Calculated properties

PBEsol predicts that MgZnO2 [P3m1, no. 156] (biaxially strained by +2% in the (0001) plane, cell otherwise fixed) has a computed band gap of 1.64 eV. Measurements on Mg0.5Zn0.5O (alloy) find a band gap of 4.5 eV (film).
GW (G0W0 from PBE) gives vacancy-ordered double perovskite Rb2SnCl6 a computed band gap of 5.08 eV. As measured, Rb2SnCl6 (Fm-3m) has an optical gap of 4.42 eV (powder, diffuse reflectance).
SCAN gives ZrHfC2 [P-6m2, no. 187] a computed band gap of 0.00 eV.
LDA gives SrPb [Cmcm, no. 63] a computed band gap of 0.00 eV.
r2SCAN predicts that Lu [P63/mmc] (at 8 GPa) has a computed band gap of 0.00 eV. In experiments on Lu (P63/mmc) at ambient pressure, the band gap is 0 eV (a metal, no gap).
PBEsol predicts that NiCu3 [Pmmm, no. 47] has a computed band gap of 0.00 eV. Measurements on Cu0.75Ni0.25 (alloy, Fm-3m) find a band gap of 0 eV (metallic, no gap).
PBEsol gives BaMgS2 [P4/mmm, no. 123] a computed band gap of 0.81 eV.
GW (G0W0 from PBE) gives rock-salt SrS [Fm-3m] (-1% uniaxial strain along [001]) a computed band gap of 3.83 eV. In experiments on unstrained SrS (Fm-3m), the band gap is 4.1 eV.
LDA predicts that MoSi3C4 [P3m1] has a computed band gap of 0.00 eV.
HSE06@PBE gives elpasolite Cs2NaInF6 a computed band gap of 7.84 eV.
mBJ gives CaAl2Si2-type BaMg2As2 [P-3m1, no. 164] a computed band gap of 1.68 eV.
PBEsol gives zinc-blende AlP (under 0.5 GPa) a computed band gap of 1.44 eV. Experimentally, AlP (F-43m) at ambient pressure has a band gap of 2.45 eV (300 K, indirect absorption edge).
B3LYP gives galena (PbS) [Fm-3m] a computed band gap of 1.47 eV. As measured, it has a band gap of 0.41 eV (powder, diffuse reflectance).
WC gives BiGaN2 [P-4m2] a computed band gap of 0.00 eV.
PBE predicts that Au2AgIn [P3m1, no. 156] has a computed band gap of 0.00 eV.
HSE06@PBE predicts that BN [F-43m] (-1% biaxial strain in the (111) plane) has a computed band gap of 5.85 eV. Experiment gives unstrained BN (cubic, F-43m) a band gap of 6.5 eV (300 K).
HSE06@PBE gives Na4BrF3 [Pm-3m] a computed band gap of 6.88 eV.
PBE predicts that TiAg2Al [P4mm, no. 99] (lattice parameters set to TiCu2Al values) has a computed band gap of 0.00 eV.
r2SCAN gives NaGe3 [Pm-3m, no. 221] a computed band gap of 0.00 eV.
HSE06@PBE predicts that CsAu [Pm-3m, no. 221] (biaxially strained by +2.4% in the (110) plane, cell otherwise fixed) has a computed band gap of 1.06 eV. Experiment gives unstrained CsAu (Pm-3m) a band gap of 2.5 eV.
GW (G0W0 from PBE) predicts that InP has a computed band gap of 1.18 eV. As measured, InP (F-43m) has a band gap of 1.29 eV (298 K).
PW91 gives AuIn2 [Fm-3m, no. 225] (-2% biaxial strain parallel to (001)) a computed band gap of 0.00 eV. In experiments on unstrained AuIn2 (Fm-3m), the band gap is 0 eV (a metal, no gap).
GW (G0W0 from LDA) predicts that B1 NaBr (uniaxial strain ε = -2% along [001]) has a computed band gap of 6.58 eV. Measurements on unstrained NaBr (Fm-3m) find a band gap of 7.7 eV (single crystal).
mBJ gives ZrO2 [P42/nmc, no. 137] (uniaxial strain ε = +1% along [110]) a computed band gap of 4.98 eV. Measurements on unstrained ZrO2 (tetragonal, P42/nmc) find a band gap of 5.8 eV.